Computed values

- ThO(CO3) (space group P-6m2): r²SCAN+rVV10 computed least direct gap 4.68 eV
- orthorhombic CsScCdPo3 (space group Cmcm): r²SCAN+rVV10 mean electron effective mass 0.86 m_e
- rhombohedral Na3SbSeS3 (space group R3m): HSE net magnetic moment 0.00 μB/atom
- AlB2-type ZrB2 (space group P6/mmm): r²SCAN (remark: metallic, and in good metals electrons carry most of the heat) electronic thermal conductivity by Wiedemann Franz at 300 K 140 W/(m K), Debye mean of the sound speeds 6.84 km/s, highest sound speed in any direction 9.86 km/s, lowest sound speed in any direction 5.59 km/s, acoustic impedance of a polycrystal 58.3 MRayl, least lattice thermal conductivity at 300 K by Cahill's model 1.67 W/(m K)
- cubic Pd2AuBi (space group Fm-3m): r²SCAN, from the optical spectrum plasma energy of the free electrons 6.18 eV
- YRh6Si3P (space group P-6m2): anisotropic Eliashberg theory in PBEsol superconducting temperature by anisotropic Eliashberg theory 0.0 K
- rhombohedral Cs2SrV2O7 (space group R-3m): r²SCAN formation energy -2.72 eV/atom
- cubic Li2AuSb (space group F-43m), compare: mixture: GGA-PBEsol volume in PBEsol 17.23 Å³ per atom, formation energy in PBEsol -0.552 eV per atom; vs lab value: volume = 16.71 Å³/atom (diffraction)
- tetragonal LuRu2P2 (space group I4/mmm): phonons alone in r²SCAN, at 300 K mean free path of electrons at 300 K in r2SCAN 9.5 nm
- trigonal SrMg2Bi2 (space group P-3m1): r²SCAN net magnetic moment 0.00 μB/atom
- orthorhombic LuNiGe3 (space group Cmmm): r²SCAN Fermi velocity 7.18 10⁵ m/s
- orthorhombic BiSeI (space group Pmmn): r²SCAN+rVV10 density 6.40 g/cm³, energy above competing phases 45 meV/atom, cohesive energy 2.68 eV/atom; vs lab value: BiSeI (Pnma): density = 7.16 g/cm³ (298 K, X-ray)
- tetragonal TcRuAl2 (space group P4/mmm): a learned potential, on a structure that the potential relaxed and DFT didn't volume by a learned potential, on a structure that it relaxed and DFT didn't 13.69 Å³ per atom, formation energy by a learned potential, on a structure that it relaxed and DFT didn't -0.512 eV per atom, energy above rivals by a learned potential, on a structure that it relaxed and DFT didn't 84 meV per atom
- Li4HfTiN4 (space group P2/m): DD-r²SCANH with spin-orbit coupling excess of the least direct gap over the band gap by DD-r2SCANH 0.16 eV
- KNaSiF6 (space group P312): HSE computed band gap 9.26 eV
- tetragonal CuPH (space group P4/nmm): anisotropic Eliashberg theory in r²SCAN superconducting temperature by anisotropic Eliashberg theory in r2SCAN 0.2 K